{"compound": "LaNiO2(AsO4)", "space_group": "P2_1/m", "method": "DFT-r2SCAN", "E_f [eV atom⁻¹]": -1.90}
{"compound": "Mg2BiN(0001) surface", "space_group": "P6_3/mmc", "method": "DFT-r2SCAN", "E_surf [J m-2]": 0.76}
{"compound": "Ca4Sc2O5", "space_group": "P-3m1", "method": "DFT-r2SCAN", "555 nm reflectivity contrast between light polarizations [points]": 4}
{"compound": "Nb2BSe", "space_group": "P6_3/mmc", "method": "DFT-r2SCAN", "principal plasma energy ratio ħω_p,mid/ħω_p,max": 1, "solar absorptivity of a planar surface [%]": 46, "luminous transmittance in daylight (10 nm film) [%]": 36, "−ε1/ε2 at 633 nm": 0.03, "633 nm reflectivity [%]": 47, "633 nm reflectivity contrast between light polarizations [points]": 6}
{"compound": "Sc2CuSi3", "space_group": "P-6m2", "system": "spin-orbit: if heavy", "method": "r²SCAN with the coupling to phonons", "Sommerfeld constant from r2SCAN with any spin-orbit coupling correction included [mJ/(mol K²)]": 7.64}
{"compound": "beryl (Be3Al2Si6O18)", "method": "DFT-r2SCAN", "average volume per atom [Å³/atom]": 11.7, "experimental value": "volume 11.63 Å³/atom (diffraction)"}
{"compound": "Lu2FeCo3(210) surface", "space_group": "P4_332", "method": "DFT-r2SCAN", "WF [eV]": 3.47}
{"compound": "BaCu2SnTe4", "space_group": "P3_121", "system": "temperature: 600, bands: hse06, carriers: electrons, doping: 19", "method": "AMSET without the carriers' screening of phonons (r²SCAN's bands fitted to HSE06's, with spin-orbit coupling)", "Seebeck coefficient calculated with AMSET at 600 K and an electron concentration of 10¹⁹ cm⁻³ [μV K⁻¹]": -397, "peak n-type thermoelectric power factor S²σ at 600 K from AMSET [μW/(cm K²)]": 10.2, "AMSET power factor at 600 K and optimal electron doping along the most favourable axis [μW/(cm K²)]": 12.2, "ratio of the maximum n-type power factor along the best axis to the worst-axis power factor at the same carrier concentration (AMSET, 600 K)": 2.0, "zT_max (n-type, 600 K, assumed κ_lat)": 0.50}
{"compound": "Ca3Al4", "space_group": "Immm", "method": "DFT-r2SCAN", "width of the spectral range with hyperbolic behavior [eV]": 0.32, "chroma in the L*a*b* color space": 11, "L* value": 83, "CIE a*": -1, "color coordinate b*": 11, "minimum ħω_p over polarizations [eV]": 2.61}
{"compound": "CdSiP2", "space_group": "I-42d", "method": "Boltzmann equation in r²SCAN", "ratio of coherence conductivity κc to total lattice thermal conductivity κL at 300 K (BTE with the r2SCAN functional) [%]": 0.74, "κL anisotropy (max/min) at 300 K from the r²SCAN phonon BTE": 1.09, "smallest principal value of the lattice thermal conductivity tensor at 300 K from the Boltzmann transport equation with r²SCAN [W m-1 K-1]": 12.00, "average relative linewidth ⟨Γ/ω⟩ at 300 K from the r2SCAN phonon Boltzmann equation [%]": 0.82, "average lattice thermal conductivity at 300 K (r2SCAN) [W m-1 K-1]": 12.72, "experimental value": "thermal conductivity 13.6 W/(m K) (295 K)"}
{"compound": "TbCu2Ge2", "space_group": "I4/mmm", "method": "DFT-r2SCAN", "remark": "4f moments left out", "net spin moment [μB per atom]": 0.00}
{"compound": "La3Y9Sc7Al12SbO48", "space_group": "R3", "method": "DFT-r2SCAN", "volumetric mass density [g cm⁻³]": 4.70, "energy above the convex hull of competing phases [meV per atom]": 38, "cohesive energy [eV atom⁻¹]": 6.83}
{"compound": "Y4Be4Al3Si", "space_group": "P-6m2", "system": "spin-orbit: if heavy", "method": "anisotropic Eliashberg theory in r²SCAN", "anisotropic Eliashberg Tc with the r2SCAN functional (incl. SOC correction, if any) [K]": 8.1}
{"compound": "Cu4AlSi", "space_group": "P3m1", "method": "DFT-r2SCAN", "net spin moment [μB per atom]": 0.00}
{"compound": "Zn2PI", "space_group": "Pna21", "method": "r²SCAN+rVV10", "shear modulus of elasticity [GPa]": 20, "Young modulus [GPa]": 53}
{"compound": "monoclinic monocalcium gallate", "method": "DFT-r2SCAN", "E_f [eV atom⁻¹]": -2.45}
{"compound": "K2In2TeS3", "space_group": "C2/c", "method": "DFT-HSE06", "computed VBM–CBM gap [eV]": 2.59}
{"compound": "TiV5N3", "space_group": "Cm", "method": "DFT-r2SCAN", "average volume per atom [Å³/atom]": 10.6}
{"compound": "Mg3Hf2TiPt6(116) surface", "space_group": "I4/mmm", "method": "DFT-r2SCAN", "WF [eV]": 4.18}
{"compound": "Ta5Al3", "space_group": "P-4m2", "method": "DFT-r2SCAN", "volumetric mass density [g cm⁻³]": 12.00, "energy above the convex hull of competing phases [meV per atom]": 125, "cohesive energy [eV atom⁻¹]": 6.50, "total density of states (TDOS) at EF [per eV per atom]": 0.50}
{"compound": "ZrTaTe6", "space_group": "Pm", "system": "spin-orbit: if heavy", "method": "Eliashberg theory (on r²SCAN's linear response, with PBEsol's spin-orbit correction)", "Tc (isotropic Migdal–Eliashberg) [K]": 0.3, "anisotropic Eliashberg Tc with the r2SCAN functional (incl. SOC correction, if any) [K]": 0.7, "electron-phonon coupling strength": 0.43, "logarithmic average phonon frequency ω_log in r2SCAN, including any spin-orbit correction [meV]": 10.5, "Sommerfeld constant from r2SCAN with any spin-orbit coupling correction included [mJ/(mol K²)]": 7.21, "defect-free London length λL calculated with r2SCAN, including the spin-orbit correction if any [nm]": 60}
{"compound": "KVWO6", "space_group": "Pna21", "method": "DFT-r2SCAN", "r2SCAN high-frequency relative permittivity": 4.53}
{"compound": "tricesium bismuthide", "space_group": "Fm-3m", "method": "DFT-HSE06", "computed minimum direct energy gap [eV]": 1.40}
{"compound": "LiPdTe2", "space_group": "R-3m", "method": "DFT-r2SCAN", "width of the spectral range with hyperbolic behavior [eV]": 0.00, "chroma in the L*a*b* color space": 5, "L* value": 78, "CIE a*": -2, "color coordinate b*": 5, "minimum ħω_p over polarizations [eV]": 3.65}